DFT results

γ-lithium iron(III) oxide by harmonic phonons (r2SCAN+U, with PBEsol+U's Born charges) → lowest optical phonon frequency at Γ from r2SCAN+U (negative if imaginary) 145 cm^-1, r2SCAN+U maximum zone-center phonon frequency without the nonanalytic correction 535 cm^-1, lowest phonon frequency at cell-doubling wave vectors (r2SCAN+U, negative if imaginary) 116 cm^-1, largest imaginary phonon frequency (r2SCAN+U, reported as negative, 0 if none) 0 cm^-1, highest r2SCAN+U phonon frequency 646 cm^-1, mean phonon wavenumber at the r²SCAN+U level 362 cm^-1
Na₂LiFeF₆ in Fm3̄m, no. 225 by harmonic phonons (r2SCAN+U, with PBE+U's Born charges) → lowest optical phonon frequency at Γ from r2SCAN+U (negative if imaginary) -129 cm^-1, r2SCAN+U maximum zone-center phonon frequency without the nonanalytic correction 587 cm^-1, lowest phonon frequency at cell-doubling wave vectors (r2SCAN+U, negative if imaginary) -129 cm^-1, largest imaginary phonon frequency (r2SCAN+U, reported as negative, 0 if none) -129 cm^-1, highest r2SCAN+U phonon frequency 619 cm^-1
Li₂CoO₂F in P3̄m1, no. 164 by r2SCAN+U, harmonic → lowest optical phonon frequency at Γ from r2SCAN+U (negative if imaginary) 146 cm^-1, r2SCAN+U maximum zone-center phonon frequency without the nonanalytic correction 669 cm^-1, lowest phonon frequency at cell-doubling wave vectors (r2SCAN+U, negative if imaginary) 68 cm^-1, largest imaginary phonon frequency (r2SCAN+U, reported as negative, 0 if none) 0 cm^-1, highest r2SCAN+U phonon frequency 709 cm^-1, mean phonon wavenumber at the r²SCAN+U level 402 cm^-1
Li4Co3Ti2O9 in C2/m by harmonic phonons (r2SCAN+U, with PBEsol+U's Born charges) → lowest optical phonon frequency at Γ from r2SCAN+U (negative if imaginary) 122 cm^-1, r2SCAN+U maximum zone-center phonon frequency without the nonanalytic correction 690 cm^-1, lowest phonon frequency at cell-doubling wave vectors (r2SCAN+U, negative if imaginary) 80 cm^-1, largest imaginary phonon frequency (r2SCAN+U, reported as negative, 0 if none) 0 cm^-1, highest r2SCAN+U phonon frequency 756 cm^-1, mean phonon wavenumber at the r²SCAN+U level 356 cm^-1
O2-lithium cobalt oxide by r2SCAN+U, harmonic → lowest optical phonon frequency at Γ from r2SCAN+U (negative if imaginary) 65 cm^-1, r2SCAN+U maximum zone-center phonon frequency without the nonanalytic correction 696 cm^-1, lowest phonon frequency at cell-doubling wave vectors (r2SCAN+U, negative if imaginary) 46 cm^-1, largest imaginary phonon frequency (r2SCAN+U, reported as negative, 0 if none) 0 cm^-1, highest r2SCAN+U phonon frequency 715 cm^-1, mean phonon wavenumber at the r²SCAN+U level 436 cm^-1; vs experimental value: LiCoO2 (rhombohedral layered, R-3m): highest zone-centre phonon = 595 cm⁻¹ (Raman spectroscopy)
Li₄WO₅ in Cm, no. 8 by r2SCAN+U, harmonic → lowest optical phonon frequency at Γ from r2SCAN+U (negative if imaginary) 54 cm^-1, r2SCAN+U maximum zone-center phonon frequency without the nonanalytic correction 852 cm^-1, lowest phonon frequency at cell-doubling wave vectors (r2SCAN+U, negative if imaginary) 27 cm^-1, largest imaginary phonon frequency (r2SCAN+U, reported as negative, 0 if none) 0 cm^-1, highest r2SCAN+U phonon frequency 867 cm^-1, mean phonon wavenumber at the r²SCAN+U level 395 cm^-1
wolframite-type nickel molybdate in P2/c, no. 13 by harmonic phonons (r2SCAN+U, with PBEsol+U's Born charges) → lowest optical phonon frequency at Γ from r2SCAN+U (negative if imaginary) 109 cm^-1, r2SCAN+U maximum zone-center phonon frequency without the nonanalytic correction 865 cm^-1, lowest phonon frequency at cell-doubling wave vectors (r2SCAN+U, negative if imaginary) -7 cm^-1, highest r2SCAN+U phonon frequency 888 cm^-1; vs experimental value: highest zone-centre phonon = 852 cm⁻¹ (polycrystal, 295 K, Raman spectroscopy)